Computed values

HfZrCSi in P4/mmm by MACE-MPA-0 (machine-learned potential) -> bulk modulus 153 GPa
La3ScAs4 in Pm-3m by GGA-PBEsol -> bulk modulus 73 GPa
RuAl (ruthenium aluminide) in R-3m by PET-OMAD-S (machine-learned potential) -> bulk modulus 205 GPa; vs lab value: RuAl (Pm-3m): bulk modulus 208 GPa (polycrystal, experimental column of Table 8)
ZnSiN2 in R3m by SevenNet-l3i5+D3(BJ) (machine-learned potential) -> bulk modulus 197 GPa
BN (boron nitride) in P-6m2, started as P-6m2 by rev-vdW-DF2 -> bulk modulus 138 GPa; vs lab value: BN (zinc blende, F-43m): bulk modulus 400 GPa (300 K)
YTlTe2 in R-3m by PET-OMAD-S (machine-learned potential) -> bulk modulus 35 GPa
InAl2P2As in P3m1 by GGA-PBEsol -> bulk modulus 75 GPa
Li5Zr2 in R-3m by r²SCAN -> bulk modulus 25 GPa
YLuP2O8 in I-4m2 by GGA-PBEsol -> bulk modulus 152 GPa
layered LiRhO2 in R-3m, -0.8% uniaxial strain along [11-20] by GGA-PBEsol -> bulk modulus 132 GPa
HfNbSi2 in R-3m by r²SCAN -> bulk modulus 137 GPa
ZrNbC2 in P-3m1 by MACE-MPA-0 (machine-learned potential) -> bulk modulus 239 GPa